LaSmAl (Pnma)
functional: r²SCAN
volume: 29.3 Å³ per atom

Ac2TlSb4 (P-4m2)
functional: r2SCAN+rVV10
volume: 33.4 Å³ per atom

thallium tetrafluoroborate (I4_1/amd)
functional: GGA-PBE
volume: 16.6 Å³ per atom
observed: TlBF4 (Pnma): volume 16.96 Å³/atom (diffraction)

La2IrAuBi2 (P-4m2)
functional: r²SCAN
volume: 28.3 Å³ per atom

CrH2 (I4/mmm)
functional: r²SCAN
volume: 6.7 Å³ per atom

HgAs2O6 (P-31m)
functional: r2SCANh
volume: 11.4 Å³ per atom
observed: volume 11.28 Å³/atom (293 K, diffraction)

LaPtAl (Pnma)
functional: GGA-PBE
volume: 22.0 Å³ per atom

double perovskite Cs2NaInF6
functional: GGA-PBEsol
volume: 17.5 Å³ per atom
observed: volume 17.65 Å³/atom (diffraction)

LiZn2BO4 (Pmn2_1)
functional: r²SCAN
volume: 9.5 Å³ per atom

Cs5GdS4 (I-4)
functional: GGA-PBE
volume: 45.6 Å³ per atom

hafnium silicate (I4_1/amd)
functional: r²SCAN
volume: 10.8 Å³ per atom
observed: volume 10.73 Å³/atom (diffraction)

Cs2RhS2 (Ibam)
functional: r2SCAN+rVV10
volume: 30.9 Å³ per atom